When GaAlN2 [P3m1] is calculated with HSE06 with independent particles, the Abbe number from the HSE06 band structure is 35.9 and the ion-clamped IPA dielectric constant computed on HSE06 bands is 4.31. In the lab, Al0.5Ga0.5N (alloy, P63mc) shows an electronic permittivity of 4.4 (film, in the basal plane, infrared ellipsometry).

When tetragonal spinel CoMn$_2$O$_4$ is calculated with HSE06 with independent particles, the Abbe number from the HSE06 band structure is 15.9, the ion-clamped IPA dielectric constant computed on HSE06 bands is 4.39 and the absorption coefficient α at λ = 193 nm from the HSE06 band structure is 59.31 per μm.